Computed values

When IrSi (P213) is calculated with PET-MAD-S 1.6 (machine-learned potential), the volume is 13 Å3/atom. Experimentally, IrSi (Pnma) has a volume of 13.99 Å³/atom (diffraction).
When cubic Ba2RuSnO6 (Fm-3m, No. 225) is calculated with PBE, the volume is 14 Å3/atom.
We ran PBEsol on orthorhombic In2AlAs3 (Imm2, No. 44) and found that its volume is 26 Å3/atom.
When monoclinic ZnHgCd2Te4 (C2, No. 5) is calculated with PET-OMat-S (machine-learned potential), the volume is 35 Å3/atom.
We ran EAM (force field) on orthorhombic Fe2Co3PtNi2 (Fmm2, No. 42) and found that its volume is 11 Å3/atom.
When monoclinic Ge8S4Te3Se (Cm, No. 8) is calculated with rev-vdW-DF2, the volume is 24 Å3/atom.
We ran rev-vdW-DF2 on orthorhombic WMoSTe3 (Pmc2_1, No. 26) and found that its volume is 24 Å3/atom.
When tetragonal AlGaP2 (P-4m2, No. 115) is calculated with PET-OMat-S (machine-learned potential), the volume is 21 Å3/atom.
When hexagonal CaZn2Pd3 (P6/mmm, No. 191) is calculated with PET-OMat-S (machine-learned potential), the volume is 18 Å3/atom.
When monoclinic Sn2GeSiO8 (C2/m, No. 12) is calculated with RPBE, the volume is 11 Å3/atom.
When trigonal RhPd2 (P-3m1, No. 164) is calculated with PBE, the volume is 15 Å3/atom.
We ran PBEsol on chalcopyrite MgSiP2 and found that its volume is 21 Å3/atom. In experiments on it, the volume is 20.65 Å³/atom (diffraction).
When Cd2HgSe2S (P3m1) is calculated with Stillinger-Weber (force field), the volume is 27 Å3/atom.
When trigonal InGaBAs3 (P3m1, No. 156) is calculated with PET-OMAD-S (machine-learned potential), the volume is 21 Å3/atom.
When monoclinic Sn3S4Se2 (C2/m, No. 12) is calculated with vdW-DF-C09, the volume is 24 Å3/atom.
We ran PET-MAD-S 1.6+D3(BJ) (machine-learned potential) on CdI2-type MgI2 (P-3m1, No. 164) and found that its volume is 34 Å3/atom. Measurements on it find a volume of 34.18 Å³/atom (150 K, diffraction).
When orthorhombic Sn3Si3Ge10 (Imm2, No. 44) is calculated with PET-OMat-S (machine-learned potential), the volume is 25 Å3/atom.
When hexagonal Be5Zr (P6/mmm, No. 191) is calculated with PET-OMAD-S (machine-learned potential), the volume is 10 Å3/atom.
When tetragonal Cu3NiZn4 (I4/mmm, No. 139) is calculated with PET-OMat-S (machine-learned potential), the volume is 13 Å3/atom.
When Li6VCl8 (Fm-3m) is calculated with r2SCAN, the volume is 18 Å3/atom. In the lab, Li6VCl8 (Fm-3m) shows a volume of 18.18 Å³/atom (diffraction).
When hcp Pt is calculated with MEAM (force field), the volume is 15 Å3/atom. As measured, Pt (Fm-3m) has a volume of 15.08 Å³/atom (diffraction).
When Ge8SSe5Te2 (Pm) is calculated with optB88-vdW, the volume is 26 Å3/atom.
When wurtzite InAs is calculated with PET-MAD-S 1.6 (machine-learned potential), the volume is 28 Å3/atom. As measured, InAs (F-43m) has a volume of 27.79 Å³/atom (diffraction).
We ran MACE-MPA-0 (machine-learned potential) on orthorhombic Ti2PtNiSi2 (Pmc2_1, No. 26) and found that its volume is 14 Å3/atom.
We ran PBE on monoclinic AgAlSSe (Cc, No. 9) and found that its volume is 23 Å3/atom.
We ran GFN1-xTB (tight binding) on zinc-blende GaAs (F-43m, No. 216) and found that its volume is 24 Å3/atom. Measurements on it find a volume of 22.59 Å³/atom (diffraction).
When orthorhombic TaNbSb2 (Imm2, No. 44) is calculated with PBEsol, the volume is 21 Å3/atom.
When tetragonal NiFe (P4/mmm, No. 123) is calculated with EAM (force field), the volume is 11 Å3/atom.
We ran SevenNet-0 (machine-learned potential) on trigonal TiCoNi2Al2 (P3m1, No. 156) and found that its volume is 12 Å3/atom.
We ran PBEsol on cubic Na4Br3Cl (Pm-3m, No. 221) and found that its volume is 25 Å3/atom.
We ran MACE-MPA-0+D3(BJ) (machine-learned potential) on rhombohedral Sb2STe2 (R3m, No. 160) and found that its volume is 28 Å3/atom.
When orthorhombic BGaAlP3 (Imm2, No. 44) is calculated with SevenNet-l3i5+D3(BJ) (machine-learned potential), the volume is 16 Å3/atom.